Al35NbN36 in P3m1 by r²SCAN -> volume 11 Å^3/atom
PdSiSe in Pca21, No. 29 by r²SCAN+rVV10 -> volume 18 Å^3/atom
RbNb2O4 in Amm2, No. 38 by r²SCAN -> volume 13 Å^3/atom
SbO2(OH) in P-1, No. 2 by r²SCAN+D4 -> volume 11 Å^3/atom
BaSr2AgCdS3F3 in P-4m2, No. 115 by r²SCAN -> volume 21 Å^3/atom
RuReSiO8 in C2221, No. 20 by r²SCAN+rVV10 -> volume 16 Å^3/atom
Ba5Cu2Cr2O7Te2 in I4/mmm, No. 139 by r²SCAN -> volume 19 Å^3/atom
BeGaAlGeN4 in I-4, No. 82 by HSEsol -> volume 10 Å^3/atom
Mg2TaB4 in R-3m by r²SCAN -> volume 11 Å^3/atom
K2Li4SrGe24P24 in P4/m, No. 83 by r²SCAN+rVV10 -> volume 22 Å^3/atom
Ag2Hg4Ni3F30 in R-3, No. 148 by r²SCAN+rVV10 -> volume 13 Å^3/atom
Th5Be4Ga2Ge2Si3 in P-6m2, No. 187 by r²SCAN -> volume 20 Å^3/atom
BiVO4 in P21/m, No. 11 by r²SCAN+D4 -> volume 15 Å^3/atom; vs experimental value: BiVO4 (Pbcn): volume = 13.44 Å³/atom (diffraction)
Pd2InSe in Fm-3m by r²SCAN -> volume 18 Å^3/atom
Mg15BePbSi15As24P8 in P1 by r²SCANh -> volume 23 Å^3/atom
CsHf2Ge2S2 in I4/mmm, No. 139 by r²SCAN+rVV10 -> volume 21 Å^3/atom